Compound & Space group & System & Functional & Remark & Result & expt. \\
\hline
Ta6WMo & Fmmm & - & TASK & - & density of states within about 0.4 eV of the Fermi energy 0.994 states/eV per atom & - \\
lanthanum tantalate (LaTaO$_{4}$) & Cmc2$_{1}$ & uniaxial strain ε = -1.5% along [100] & GGA-PBEsol & doubtful & m$_{h}$* (harmonic average over directions) 2.321 mₑ & - \\
Sb$_{4}$Se$_{3}$ & R-3m & - & rev-vdW-DF2 & - & E$_{f}$ -0.19 eV/atom & - \\
iron carbide (Fe$_{3}$C) & R-3c & - & PET-OMat-S (machine-learned potential) & - & average volume per atom 10.1 Å^3/atom & Fe3C (Pnma): volume = 9.66 Å³/atom (60 K, diffraction) \\
C$_{2}$H$_{4}$N$_{2}$Se$_{2}$ & P2$_{1}$/c & - & vdW-DF-cx & doubtful & m$_{h}$* (harmonic average over directions) 1.844 mₑ & - \\
InTlK$_{2}$Sb$_{2}$ & Cm & - & r²SCAN & - & Voigt–Reuss–Hill shear modulus 7.85 GPa; VRH-averaged elastic modulus E 20.78 GPa; VRH Poisson's ratio 0.324; longitudinal sound velocity v$_{l}$ (polycrystalline) 2.520 km/s; aggregate shear-wave velocity V$_{S}$ 1.285 km/s & - \\
ReSTe & F-43m & biaxial ε$_{∥}$ = +3%, (111) plane & revM06 & doubtful: the step to a band edge, which was taken from another method's bands, may not hold here & computed direct gap E$_{g}$,dir 1.983 eV & - \\
tungsten (W) & Pm-3n & - & LAK & doubtful: the k-mesh, or the interpolation on it, may be too coarse & density of states within about 0.2 eV of the Fermi energy 0.292 states/eV per atom & - \\